Simulation summary

orthorhombic SiSe2 [Ibam] by r2SCAN+D3(BJ) (remark: without LO-TO splitting) => ω_max(Γ) 508 cm-1 [measured: highest zone-centre phonon 515 cm⁻¹ (bulk chain structure of edge-sharing tetrahedra, Raman)]
Rh3Cu [Pmmm] by AM05 (remark: without LO-TO splitting) => ω_max(Γ) 248 cm-1
rhombohedral ZnGeN₂ (zinc germanium nitride) [R3m] by SevenNet-l3i5 (machine-learned potential) (remark: without LO-TO splitting) => ω_max(Γ) 755 cm-1 [measured: ZnGeN2 (Pna21): highest zone-centre phonon 785.9 cm⁻¹ (single crystal, polarized micro-Raman)]
orthorhombic NiMnCoS₄ [Imma] by MACE-MPA-0 (machine-learned potential) (remark: without LO-TO splitting) => ω_max(Γ) 329 cm-1
trigonal Mo₄SSe₄Te₃ [P3m1], (0001) in-plane biaxial strain of +3%, no out-of-plane cell relaxation by PBE+D3(BJ) (remark: without LO-TO splitting) => ω_max(Γ) 383 cm-1
orthorhombic Ti₂ZrHfSi₄ [Pmmm] by PET-OMAD-S (machine-learned potential) (remark: without LO-TO splitting) => ω_max(Γ) 362 cm-1
hexagonal ordered W₀.₅Mo₀.₅Se₂ [P6̄m2] by r2SCAN+rVV10 (remark: without LO-TO splitting) => ω_max(Γ) 354 cm-1
Sb₂Se₂Te, nanosheet by CHGNet 0.3.0 (machine-learned potential) (remark: without LO-TO splitting) => ω_max(Γ) 125 cm-1
tetragonal FeMnTa₂ [P4/mmm] by MACE-MPA-0 (machine-learned potential) (remark: without LO-TO splitting) => ω_max(Γ) 255 cm-1
MoAg [Cmmm], +2% biaxial strain in the (100) plane, other dimensions held by MACE-MPA-0 (machine-learned potential) (remark: without LO-TO splitting) => ω_max(Γ) 151 cm-1
monoclinic WC₂SiO₈ [Pm] by PET-OMat-S (machine-learned potential) (remark: without LO-TO splitting) => ω_max(Γ) 1930 cm-1
trigonal ordered Mg₀.₅Cd₀.₅Se [P3m1] by GGA-PBEsol (remark: without LO-TO splitting) => ω_max(Γ) 271 cm-1
cubic Sn₃N₄ (tin nitride) [I4̄3d] by MACE-MPA-0 (machine-learned potential) (remark: without LO-TO splitting) => ω_max(Γ) 655 cm-1
cubic Sc₃BSn [Pm3̄m], fixed Sc₃BPb cell by GGA-PBEsol (remark: without LO-TO splitting) => ω_max(Γ) 484 cm-1
monoclinic LiPSe₂ [Cm] by GGA-PBEsol (remark: without LO-TO splitting) => ω_max(Γ) 392 cm-1
cubic TiHfBiNaO₆ [F4̄3m] by GGA-PBEsol (remark: without LO-TO splitting) => ω_max(Γ) 887 cm-1